BLYP run on cubic Hf3 Rh1 in #223 finished: lowest optical phonon at the zone centre (negative if imaginary) = 39.65 cm⁻¹
PET-OMat-S (machine-learned potential) run on rhombohedral Au1 Pd1 Sn1 in #160 (remark: without LO-TO splitting) finished: top optical phonon = 144 cm⁻¹
DFT-r2SCAN run on Ta2Hf3CrN6 in C2/m, on the lattice of Ta2W3CrN6 finished: mean distance to the nearest neighbour = 2.122 Å, mean distance from the Hf site to its 6 nearest neighbours = 2.241 Å
DFT-PBEsol run on tetragonal As1 Cs1 O4 Rb2 in #121 finished: mean electron mass = 0.41 electron masses
DFT-r2SCAN run on orthorhombic ordered Sc3Te0.5Se0.5 in #38 finished: lattice constant a = 8.751 Å, lattice constant b = 3.685 Å, lattice constant c = 11.16 Å, density = 4.395 g/cm³, mean distance to the nearest neighbour = 2.845 Å, shortest distance from Sc to its first shell of neighbours = 2.776 Å
SevenNet-l3i5 (machine-learned potential) run on rhombohedral Ag3 As1 Se3 in #161 finished: volume = 24.9 Å³ per atom [measured: volume 23.06 Å³/atom (diffraction)]
PET-OMAD-S (machine-learned potential) run on RhRu6 in R-3m finished: elastic constant C44 = 184.4 GPa, Poisson's ratio (Hill average) = 0.238, longitudinal speed of sound in a polycrystal = 6.820 km/s, transverse speed of sound in a polycrystal = 3.997 km/s, elastic Debye temperature = 555.7 K
DFT (LDA) run on HfZrTiO6 in I4mm (remark: doubtful: it includes the strain energy of another functional's geometry) finished: energy of formation = -3.58 eV per atom
DFT-PBEsol run on Hf2Ta6SiGe3 in C2 (remark: doubtful: two programs disagree under PBEsol) finished: extinction coefficient at 589 nm = 2.967
DFT-PBEsol run on tetragonal As2 La2 Mn1 S2 Zn1 in #115, biaxially strained by +1% in the (100) plane, cell otherwise fixed finished: largest spin moment on one atom = 3.680 μB, energy relative to the unstrained cell = 1.241 meV/atom, mean in-plane stress, positive in tension = 1.106 GPa
DFT-HSE06 run on tetragonal MnGa2Se4 (manganese gallium selenide) in #82, uniaxial strain ε = +1% along [001] finished: lattice constant a = 5.722 Å, lattice constant c = 10.96 Å, density = 4.722 g/cm³, mean distance to the nearest neighbour = 2.445 Å, shortest distance from Ga to its first shell of neighbours = 2.424 Å, longest distance from Ga to its first shell of neighbours = 2.424 Å [measured: unstrained MnGa2Se4 (defect chalcopyrite, I-4): a = 5.677, c = 10.761 Å]
DFT-r2SCAN run on monoclinic Nb2 O10 Ta1 V1 in #8, external pressure of 8 GPa finished: lattice constant a = 7.423 Å, lattice constant b = 7.278 Å, lattice constant c = 7.055 Å, density = 5.729 g/cm³, mean distance to the nearest neighbour = 1.848 Å, shortest distance from Nb to its first shell of neighbours = 1.903 Å
SG4 run on Ru4CuGa5 in P4/mmm finished: volume = 13.3 Å³ per atom
PET-OMat-S (machine-learned potential) run on rhombohedral C5 Si4 Ti1 in #160, uniaxial strain ε = +1% along [1-100] finished: volume = 11.1 Å³ per atom
DFT-r2SCAN run on orthorhombic Be1 Ge1 Pb2 Te4 in #65 finished: density = 6.751 g/cm³, mean distance to the nearest neighbour = 2.816 Å, lattice constant a = 9.029 Å, lattice constant b = 12.34 Å, lattice constant c = 4.445 Å, mean distance from the Be site to its 6 nearest neighbours = 3.028 Å
DFT-PBEsol run on orthorhombic As5 B2 In3 in #44, +1.5% equibiaxial strain in (100) finished: energy relative to the unstrained cell = 4.999 meV/atom, mean in-plane stress, positive in tension = 2.494 GPa
MEAM (force field) run on cubic Co1 V3 in #223, uniaxial strain ε = +2% along [110] finished: energy relative to the unstrained cell = 2.958 meV/atom, uniaxial stress, positive in tension = 3.681 GPa
DFT-HSE06 run on cubic Co1 Ga1 Rh1 Ti1 in #216 (remark: not the ground state) finished: elastic constant C44 = 120.2 GPa, largest spin moment on one atom = 1.631 μB, Poisson's ratio (Hill average) = 0.284, longitudinal speed of sound in a polycrystal = 5.920 km/s, transverse speed of sound in a polycrystal = 3.251 km/s, elastic Debye temperature = 453.0 K
G0W0+BSE run on orthorhombic SO2 (sulfur dioxide) in #41 finished: binding energy of the lowest direct exciton = 4.111 eV, energy of the lowest bright exciton = 3.535 eV, refractive index at 589 nm with excitons = 1.516 [measured: SO2 (Aea2): refractive index 1.48 (film, at 670 nm, 85 K, two-angle laser interferometry)]
PBEsol+DMFT run on IrPd8 in I4/mmm finished: theoretical band gap = 0.00 eV
OFR2 run on orthorhombic Al3 Ru3 Ti1 W1 in #25 finished: energy of formation = -0.29 eV per atom
DFT-PBEsol run on tetragonal Ag1 Na2 O2 Rb1 in #139 finished: elastic constant C33 = 65.57 GPa, elastic constant C44 = 3.22 GPa, Poisson's ratio (Hill average) = 0.372
rMS-RPBEl run on tetragonal Zr2Si (dizirconium silicide) in #140, uniaxial strain ε = -0.75% along [001] finished: theoretical band gap = 0.00 eV [measured: unstrained Zr2Si (tetragonal, I4/mcm): band gap 0 eV (metallic, no gap)]
rVV10 run on triclinic C18H16N2O4 in #2 (remark: doubtful) finished: hole mass (harmonic mean over directions) = 4.472 m_e